Simulation summary

At the r2SCAN meta-GGA level, tetragonal RhNi₂Si₃ in P4/mmm, no. 123 shows a lattice constant a of 2.843 Å, a lattice constant c of 8.604 Å, a density of 7.274 g/cm³, a mean distance to the nearest neighbour of 2.448 Å and a mean distance from Rh to its 8 nearest neighbours of 2.548 Å.
At the r2SCAN meta-GGA level, tetragonal Y₂Ru₃CoSi₄ in P4̄m2, no. 115 shows a lattice constant a of 4.083 Å and a lattice constant c of 9.643 Å.
At the DFT (PBEsol) level, La substituting for Pu in PuH3 in P63/mmc (1 in 6) shows a lattice constant a of 3.718 Å, a lattice constant c of 6.614 Å, a mean distance from the doped site to its 11 nearest neighbours of 2.387 Å and a change in volume per atom of 3.501 %.
At the HSE06 hybrid DFT level, rhombohedral InAl₄P₄As in R3m, no. 160 shows a lattice constant a of 3.959 Å, a lattice constant c of 48.55 Å, a density of 3.187 g/cm³, a mean distance to the nearest neighbour of 2.394 Å and a shortest distance between two atoms of 2.355 Å.
According to HSE06 hybrid DFT, orthorhombic Cu₂SiSSe₂ in Cmc2₁, no. 36 has a lattice constant a of 11.52 Å, a lattice constant b of 6.636 Å, a lattice constant c of 6.221 Å, a density of 4.821 g/cm³, a mean distance to the nearest neighbour of 2.249 Å and a mean distance from Cu to its 4 nearest neighbours of 2.410 Å.
At the r2SCAN meta-GGA level, Hf2ZrAgN in P2/m shows a lattice constant a of 4.404 Å, a lattice constant b of 4.405 Å and a lattice constant c of 4.466 Å.
At the r2SCAN meta-GGA level, trigonal InAl₅AsSb₅ in P3m1, no. 156 shows a lattice constant a of 8.726 Å and a lattice constant c of 21.31 Å.
At the r2SCAN meta-GGA level, trigonal Sc₉Al₃O₂ in P3̄m1, no. 164 shows a lattice constant a of 6.219 Å and a lattice constant c of 7.628 Å.
According to r2SCAN meta-GGA, orthorhombic ZrNbBi in Fmmm, no. 69 has a lattice constant a of 5.994 Å, a lattice constant b of 6.001 Å, a lattice constant c of 15.01 Å, a density of 9.675 g/cm³, a mean distance to the nearest neighbour of 3.001 Å and a mean distance from Bi to its 9 nearest neighbours of 3.010 Å.
According to r2SCAN meta-GGA, tetragonal Au₁₂CuIn₃ in P4/mmm, no. 123 has a lattice constant a of 4.168 Å and a lattice constant c of 16.43 Å.
At the r2SCAN meta-GGA level, trigonal HfNb₂C₃ in P3̄m1, no. 164 shows a lattice constant a of 3.208 Å, a lattice constant c of 7.831 Å, a density of 9.522 g/cm³, a mean distance to the nearest neighbour of 2.257 Å and a shortest distance between two atoms of 2.235 Å.
At the r2SCAN meta-GGA level, indium incorporated on the strontium sublattice in double perovskite Sr₂AlTaO₆ in Fm3̄m, no. 225 (1 in 8) shows a lattice constant a of 7.782 Å, a mean distance from the doped site to its 12 nearest neighbours of 2.760 Å and a change in volume per atom of -0.184 %.
At the r2SCAN meta-GGA level, thallium incorporated on the cadmium sublattice (site 1 of 4) in rhombohedral Cd₄Zn₃Te₇ in R3m, no. 160 (1 in 12) shows a lattice constant a of 4.500 Å, a lattice constant c of 78.28 Å, a mean distance from the doped site to its 4 nearest neighbours of 2.994 Å and a change in volume per atom of 1.119 %.
At the r2SCAN meta-GGA level, orthorhombic MgScPt in Pnma, no. 62 shows a lattice constant a of 6.671 Å, a lattice constant b of 4.114 Å, a lattice constant c of 8.286 Å, a density of 7.722 g/cm³, a mean distance to the nearest neighbour of 2.710 Å and a shortest distance between two atoms of 2.683 Å.
At the r2SCAN meta-GGA level, double perovskite LiLa₂ReO₆ shows a lattice constant a of 5.605 Å, a lattice constant b of 5.715 Å and a lattice constant c of 9.551 Å. In experiments on it, a = 5.583, b = 5.676 Å (295 K, powder diffraction, on the paper's own axes).
At the HSE06 hybrid DFT level, silver incorporated on the bismuth sublattice in tetragonal zircon BiVO₄ (1 in 8) shows a lattice constant a of 7.186 Å, a lattice constant c of 6.488 Å, a mean distance from the doped site to its 8 nearest neighbours of 2.426 Å and a change in volume per atom of -2.176 %.
According to r2SCAN meta-GGA, Rh3In in I4/mmm has a lattice constant a of 3.955 Å and a lattice constant c of 7.703 Å.
According to r2SCAN meta-GGA, iridium incorporated on the rhodium sublattice in cubic MgRh₂ in Fd3̄m, no. 227 (1 in 16) has a lattice constant a of 7.242 Å, a mean distance from the doped site to its 6 nearest neighbours of 2.557 Å and a change in volume per atom of 0.209 %.
According to DFT (PBEsol), silver incorporated on the platinum sublattice (next to 3 Al and 6 Hf) in hexagonal HfPtAl in P6̄2m, no. 189 (1 in 9) has a lattice constant a of 7.055 Å, a lattice constant c of 3.609 Å, a mean distance from the doped site to its 9 nearest neighbours of 2.810 Å and a change in volume per atom of 0.613 %.
According to r2SCAN meta-GGA, HfZr3N2 in Amm2 has a lattice constant a of 3.289 Å, a lattice constant b of 7.662 Å and a lattice constant c of 7.593 Å.
At the r2SCAN meta-GGA level, Cs3MnO3 in P1 shows a lattice constant a of 6.957 Å, a lattice constant b of 7.364 Å and a lattice constant c of 7.392 Å.
At the HSE06 hybrid DFT level, Ag2CdSiSSe3 in Cm shows a lattice constant a of 8.106 Å, a lattice constant b of 8.211 Å, a lattice constant c of 7.223 Å, a density of 5.189 g/cm³, a mean distance to the nearest neighbour of 2.356 Å and a β of the conventional cell of 123.7 °.
According to r2SCAN meta-GGA, orthorhombic Ba₂Au₃Ge in Pmm2, no. 25 has a lattice constant a of 4.418 Å, a lattice constant b of 4.707 Å and a lattice constant c of 8.121 Å.
According to r2SCAN meta-GGA, tetragonal Sc₁₅TaAg₈Zn₈ in I4mm, no. 107 has a lattice constant a of 9.521 Å and a lattice constant c of 13.38 Å.